Calculated properties

Within AM05, Co2NiAl4 (space group #160) is found to have a calculated E_gap of 0.00 eV. Y3Au2Zn3 (space group #63) was studied in TASK, where its calculated E_gap equals 0.00 eV. HfNi4P2 (space group #136) was studied in r²SCAN, where its calculated E_gap equals 0.00 eV. Within LDA, Sn3Te(110) (space group #123) (thickness t = 12.3 Å) is found to have a calculated E_gap of 0.00 eV. The (101) surface of Rh4Ni (space group I4/mmm) (7.9 Å film) was studied in HSE12s, where its calculated E_gap equals 0.00 eV. Within HSE06, Sr2BeP2(100) (space group #36) (thickness t = 5.9 Å) is found to have a calculated E_gap of 1.52 eV. Ti3Ir2Pd(101) (space group #123) (thickness t = 11.1 Å) was studied in LDA, where its calculated E_gap equals 0.00 eV. Within HISS, Hf4Te5S3 (space group #8) is found to have a calculated E_gap of 0.24 eV. Within HSE03, TiRhCu(110) (space group #107) (thickness t = 6.7 Å) is found to have a calculated E_gap of 0.00 eV. Y4AlCl5 (space group #12) was studied in HISS, where its calculated E_gap equals 0.00 eV. Ra2Na3AgSi2S8 (space group #3) was studied in HSE12s, where its calculated E_gap equals 3.47 eV. The (100) surface of Ba2As (space group I4/mmm) (12.3 Å film) was studied in v2-sregTM, where its calculated E_gap equals 0.00 eV. The (001) surface of TaO2 (space group P21/c) (7.6 Å film) was studied in r2SCAN+rVV10, where its calculated E_gap equals 0.00 eV. In the lab, TaO2 (P42/mnm) shows a band gap of 0.3 eV (film, spectroscopic ellipsometry). Within PBEsol, Pd2Au6Al(100) (space group #12) (thickness t = 14.1 Å) is found to have a calculated E_gap of 0.00 eV. BaPbOsO6 (space group #5) was studied in LDA, where its calculated E_gap equals 0.60 eV. A (110) film of MgYAuCu (about 7 Å thick) was studied in r²SCAN, where its calculated E_gap equals 0.00 eV.